* TiFeNiAl in #216: EAM (force field) cell volume per atom 14 Å³ per atom
* HfNiP in #187: HSE06 cell volume per atom 14 Å³ per atom
* BaLaAu2Sn2 in P-3m1, +1% uniaxial strain along [0001]: SevenNet-0 (machine-learned potential) cell volume per atom 30 Å³ per atom
* HfCu3S4 in #215: r2SCAN cell volume per atom 21 Å³ per atom
* ZrRu4Si3 in P4/mmm: r2SCAN cell volume per atom 14 Å³ per atom
* fergusonite lanthanum niobate in #15: r2SCAN cell volume per atom 14 Å³ per atom; vs experimental value: volume = 13.85 Å³/atom (diffraction)
* BaSnF6 in Fm-3m: PBEsol cell volume per atom 23 Å³ per atom
* PtPd6Ag in #225: HSE06 cell volume per atom 15 Å³ per atom
* Na5InO4 in C2/m: r2SCAN cell volume per atom 15 Å³ per atom
* MgGe2I6 in C2/m: LDA cell volume per atom 33 Å³ per atom
* Hf3TiRh2 in #99, -0.75% biaxial strain in the (001) plane: SCAN cell volume per atom 17 Å³ per atom
* AlB5P5As in #6, -1% uniaxial strain along [010]: PBEsol cell volume per atom 13 Å³ per atom
* mercury peroxide in #205, at 10 GPa: PBEsol cell volume per atom 13 Å³ per atom; vs experimental value: HgO2 (Pbca) at ambient pressure: volume = 14.62 Å³/atom (diffraction)
* lithium arsenide in #225: TM cell volume per atom 14 Å³ per atom; vs experimental value: Li3As (P63/mmc): volume = 16.27 Å³/atom (diffraction)
* Pd2SiGe2 in #8: r2SCAN cell volume per atom 18 Å³ per atom
* La2Ru3Fe in #166: PBEsol cell volume per atom 18 Å³ per atom
* Ca2MgIn3Zn4 in C222: PET-OMAD-S (machine-learned potential) cell volume per atom 22 Å³ per atom
* Ge2Si5C in #25: PET-OMat-S (machine-learned potential) cell volume per atom 18 Å³ per atom
* WMoSi3C5 in #160: SG4 cell volume per atom 11 Å³ per atom
* indium phosphide: OFR2 cell volume per atom 25 Å³ per atom; vs experimental value: volume = 25.27 Å³/atom (diffraction)
* Cs2P2SO5 in #44, -2% biaxial strain in the (001) plane: PET-OMat-S (machine-learned potential) cell volume per atom 25 Å³ per atom
* InCdBiBr4Cl2 in #5: rev-vdW-DF2 cell volume per atom 34 Å³ per atom
* Pt in Fm-3m, +2.25% biaxial strain in the (111) plane: PET-OMAD-S (machine-learned potential) cell volume per atom 15 Å³ per atom; vs experimental value: unstrained Pt (Fm-3m): volume = 15.09 Å³/atom (diffraction)
* LiNbO3-type zinc metastannate in #161, +3% uniaxial strain along [1-100]: r2SCAN cell volume per atom 11 Å³ per atom
* rock-salt cadmium oxide, +2.4% biaxial strain in the (001) plane: r2SCAN cell volume per atom 13 Å³ per atom; vs experimental value: unstrained CdO (Fm-3m): volume = 12.95 Å³/atom (diffraction)
* Ta2W4Ti in R-3m: HSE06 cell volume per atom 16 Å³ per atom
* In6P5As in #21: PBEsol cell volume per atom 26 Å³ per atom
* SrGa2Te4 in #66: PET-OMat-S (machine-learned potential) cell volume per atom 34 Å³ per atom; vs experimental value: volume = 32.54 Å³/atom (diffraction)
* Cd2SnSiP4 in #82: r2SCAN cell volume per atom 23 Å³ per atom
* Hf2ZnN in #166: optB88-vdW cell volume per atom 16 Å³ per atom
* Ta3Mg in #123: PET-OMAD-S (machine-learned potential) cell volume per atom 18 Å³ per atom
* Zr4Rh4Bi3Sb in #215: optB88-vdW cell volume per atom 22 Å³ per atom